First-principles data

| Compound | Space group | Case | expt. | Method | Remark | Result |
|---|---|---|---|---|---|---|
| cubic Al$_{3}$Ti | - | - | - | GGA-PBEsol | - | density of states within about 0.2 eV of the Fermi energy 0.591 states/eV per atom; average electron speed at the Fermi level 5.204 10⁵ m/s |
| kesterite Cu$_{2}$GeS$_{4}$Zn | - | +3% (100) biaxial strain, out-of-plane dimension fixed | - | r²SCAN | without LO-TO splitting | highest Γ-point phonon frequency 337 cm⁻¹ |
| SrYAgTe3 | Cmcm | - | - | PET-OMAD-S+D3(BJ) (machine-learned potential) | - | K$_{0}$ 45 GPa |
| Li$_{3}$Ni | #123 | fixed NiAu$_{3}$ cell | - | GGA-PBEsol | - | ρλ figure of merit for basal-plane transport 9.611 10⁻¹⁶ Ω m²; ρλ along the c-axis 14.10 10⁻¹⁶ Ω m² |
| SnTaNbO6 | Cm | -0.5% biaxial strain in the (001) plane | - | HSE | - | lowest Γ-point phonon frequency excluding acoustic modes (imaginary reported as negative) -52.36 cm⁻¹ |
| Pt8NiPd | P4/m | +1.6% biaxial strain in the (001) plane | - | WC | - | magnetic moment per atom 0.16 μB/atom |
| LaNi$_{2}$Si | #59 | - | LaNi2Si (R-3m): volume = 17.63 Å³/atom (293 K, diffraction) | r²SCAN | - | volume 17.5 A^3/atom |
| CSi | #115 | - | CSi (F-43m): formation enthalpy = -73.1 kJ/mol (give or take 0.033, at 298 K) | PET-OMAD-S (machine-learned potential) | - | ΔH$_{f}$ 0.53 eV per atom |
| Cd$_{2}$Mg$_{3}$S$_{2}$Te$_{3}$ | #160 | (0001) in-plane biaxial strain of +2% | - | GGA-PBEsol | - | volume 30.1 A^3/atom |
| MgMoZn$_{2}$ | #123 | - | - | mBEEF | - | density of states within about 0.2 eV of the Fermi energy 0.475 states/eV per atom; average electron speed at the Fermi level 5.467 10⁵ m/s |
| YVO4 | I41/amd | - | band gap = 3.5 eV (host of activated phosphor) | mBJ | - | calculated E$_{g}$ 3.84 eV |
| Al$_{2}$As$_{2}$Ga$_{3}$P$_{3}$ | #44 | - | - | MS2 | - | hole effective mass m$_{h}$* harmonically averaged over directions 0.269 m_0 |
| Ag$_{2}$FrRbTe$_{2}$ | #164 | - | - | GGA-PBEsol | - | lowest Γ-point phonon frequency excluding acoustic modes (imaginary reported as negative) 34.80 cm⁻¹ |
| AlKSeTe | #24 | - | - | DD-r2SCANH | - | calculated E$_{g}$ 4.18 eV |
| AgAuCl$_{6}$ | #148 | (0001) in-plane biaxial strain of -1.5% | - | HSE | without LO-TO splitting | highest Γ-point phonon frequency 330 cm⁻¹ |
| LaRbSe$_{2}$ | #164 | - | - | r²SCAN | - | electron effective mass m* 0.78 m_0 |